DFT results

[r2SCAN+U] K2Fe7O11 (P1): highest magnetic moment on any atom = 3.82 μB, μ_0M = 0.16 T, energy advantage of parallel spin alignment over the best alternative arrangement = -196 meV per magnetic atom
[r²SCAN] La2Ni2O5 (Pbam): highest magnetic moment on any atom = 1.41 μB, μ_0M = 0.00 T, energy advantage of parallel spin alignment over the best alternative arrangement = -133 meV per magnetic atom
[PBE] NiMnTe (F-43m): highest magnetic moment on any atom = 3.87 μB, μ_0M = 0.00 T, absolute spin polarisation at the Fermi level = 0.0 %, energy advantage of parallel spin alignment over the best alternative arrangement = -32 meV per magnetic atom
[r²SCAN] AgCr2O4(SO4)2 (P-1): highest magnetic moment on any atom = 1.73 μB, μ_0M = 0.05 T, absolute spin polarisation at the Fermi level = 97 %, energy advantage of parallel spin alignment over the best alternative arrangement = 40 meV per magnetic atom
[r²SCAN] GdPaPt2 (Amm2) (remark: the magnetic order is undecided): highest magnetic moment on any atom = 7.05 μB, μ_0M = 0.00 T, absolute spin polarisation at the Fermi level = 0.0 %, energy advantage of parallel spin alignment over the best alternative arrangement = -3 meV per magnetic atom
[r2SCAN+U] Mg4MnO5 (I4/m): highest magnetic moment on any atom = 4.17 μB, μ_0M = 0.00 T, energy advantage of parallel spin alignment over the best alternative arrangement = -23 meV per magnetic atom
[r2SCAN+rVV10] CuFeO(AsO4) (C2/c): highest magnetic moment on any atom = 3.90 μB, μ_0M = 0.00 T, energy advantage of parallel spin alignment over the best alternative arrangement = -65 meV per magnetic atom
[r2SCAN+U] MnReF6 (R3) (remark: the magnetic order is undecided): highest magnetic moment on any atom = 4.30 μB, μ_0M = 0.77 T, energy advantage of parallel spin alignment over the best alternative arrangement = 0.0 meV per magnetic atom
[r²SCAN] Sr2Ni2O5 (Ima2) (remark: the magnetic order is undecided): highest magnetic moment on any atom = 1.62 μB, μ_0M = 0.15 T, absolute spin polarisation at the Fermi level = 33 %, energy advantage of parallel spin alignment over the best alternative arrangement = -104 meV per magnetic atom
[r²SCAN] PbSb2O6-type NiSb2O6: highest magnetic moment on any atom = 1.71 μB, μ_0M = 0.00 T, energy advantage of parallel spin alignment over the best alternative arrangement = -8 meV per magnetic atom; vs experimental value: NiSb2O6 (P42/mnm): ordered moment 1.6 μB (for Ni, 1.5 K, neutron powder diffraction)
[r2SCAN+U+rVV10] Fe5O3Cl9 (Amm2): highest magnetic moment on any atom = 3.94 μB, μ_0M = 0.00 T, energy advantage of parallel spin alignment over the best alternative arrangement = -52.2 meV per magnetic atom
[r2SCAN+U] NaFe2F6 (P-31c) (remark: the magnetic order is undecided): highest magnetic moment on any atom = 4.08 μB, μ_0M = 0.00 T, energy advantage of parallel spin alignment over the best alternative arrangement = 0.0 meV per magnetic atom